Simulation summary

According to DFT-PBEsol, orthorhombic MoWV₂Te₈ (Pmm2) (-0.75% biaxial strain in the (010) plane) (remark: doubtful) has a DOS within ~0.4 eV of E_F of 0.540 states/eV per atom. At the DFT-PBE level, hexagonal ordered Si₀.₅Ge₀.₅ (P6̄m2) shows a G_VRH of 51.31 GPa, a Young's modulus (Voigt–Reuss–Hill average) of 125.1 GPa, an elastic constant C11 of 148.2 GPa, an elastic constant C12 of 47.13 GPa, an elastic constant C13 of 25.49 GPa and an elastic constant C33 of 175.1 GPa. At the DFT-PBE level, tetragonal NbP (niobium phosphide) (I4₁md) (-3% biaxial strain in the (110) plane) shows a strain perpendicular to the (110) plane of 1.362 %. At the MACE-MPA-0 (machine-learned potential) level, cubic Bi₃Ag (Pm3̄m) shows a mean atomic volume of 28.9 A^3/atom. At the DFT-PBEsol level, wurtzite gallium(III) nitride (P6₃mc) (+3% biaxial strain in the (0001) plane) shows a strain energy of 23.77 meV per atom. At the MACE-MPA-0 (machine-learned potential) level, rhombohedral TiHfPb₂O₆ (R3m) (remark: without LO-TO splitting) shows a highest-frequency Γ mode without LO–TO splitting of 766 cm-1. According to SevenNet-0 (machine-learned potential), orthorhombic Ni₂CoFe (Pmmm) has a bulk elastic modulus of 142 GPa. According to HSEsol, monoclinic Ge₂Sb₂Se₅ (Cm) (+1.6% biaxial strain in the (010) plane) has a theoretical minimum direct energy gap of 0.457 eV. According to DFT (LDA), an isolated sheet of FePTe₃ has a DOS within ~0.2 eV of E_F of 0.464 states/eV per atom. According to GW (G₀W₀@LDA), HfSnS4 (P-3m1) has a theoretical electronic band gap of 1.87 eV. According to DFT-PBEsol, trigonal Zn₂Be₂SeSTe₂ (P3m1) has an a-axis lattice constant of 3.913 angstrom, a cell length c of 13.04 angstrom, a density ρ of 4.946 g cm⁻³ and an avg. NN distance r_NN of 2.361 angstrom. In experiments on Ni0.5Pt0.5 (alloy, Fm-3m), the ordered moment is 0.28 μB (for Ni, magnetic diffuse neutron scattering). At the DFT-PBEsol level, hexagonal PtNi (P6̄m2) shows a DOS within ~0.2 eV of E_F of 1.704 states/eV per atom, a mean carrier speed at the Fermi energy of 2.467 10⁵ m/s, a spin polarisation in the vicinity of the Fermi level of -75.72 % and a largest local magnetic moment (spin contribution) of 0.849 μ_B. According to r2SCAN+rVV10, hexagonal PbScPCl₂ (P6̄m2) has a formation energy of -0.92 eV/atom. According to DFT-PBEsol, rhombohedral TiBiO₃ (R3m) has a DOS within ~0.2 eV of E_F of 0.566 states/eV per atom. At the DFT-PBEsol level, a sheet of HfTaSe2Te2 shows a DOS within ~0.2 eV of E_F of 0.460 states/eV per atom. At the PBE+D3(BJ) level, tetragonal LiOH (lithium hydroxide) (P4/nmm) (+1.5% uniaxial strain along [100], other dimensions held) shows an ε_s of 6.8. According to CHGNet 0.3.0 (machine-learned potential), tetragonal CrNiBa₂O₆ (P4/mmm) (remark: doubtful: it relaxed to a cell whose proportions differ from the given one's by over 8%) has a mean atomic volume of 13.1 A^3/atom. At the PET-OMAD-S (machine-learned potential) level, orthorhombic Y₃LaN₄ (Cmmm) (-1% biaxial strain in the (001) plane) shows a mean atomic volume of 15.1 A^3/atom. At the DFT-r2SCAN level, LiNbO3-type FeGaO₃ (R3c) (remark: not the ground state) shows a formation energy of -1.83 eV/atom. According to TPSS, MoSnS3Se (P3m1) (on the lattice of MoReS3Se) has a DOS within ~0.4 eV of E_F of 0.272 states/eV per atom. At the HSE06@PBE level, cubic Ag₂Mg₃Se₄ (P4̄3m) shows a theoretical electronic band gap of 1.79 eV. According to DFT-r2SCAN, tetragonal ZrHfCo₄Si₄ (P4/mmm) (+3.6% uniaxial strain along [110]) has an a-axis lattice constant of 3.768 angstrom, a cell length c of 9.452 angstrom, a density ρ of 7.650 g cm⁻³, an avg. NN distance r_NN of 2.355 angstrom, a distance from hafnium to the closest atom in its first coordination shell of 2.857 angstrom and a distance from hafnium to the furthest atom in its first coordination sphere of 3.007 angstrom. According to DFT-PBEsol, orthorhombic TiZr₂HfO₈ (Amm2) has a mean atomic volume of 10.7 A^3/atom. At the GFN1-xTB (tight binding) level, monoclinic GeSi₂N₄ (Cc) (-2.4% uniaxial strain along [010], other dimensions held) shows a theoretical minimum direct energy gap of 4.002 eV.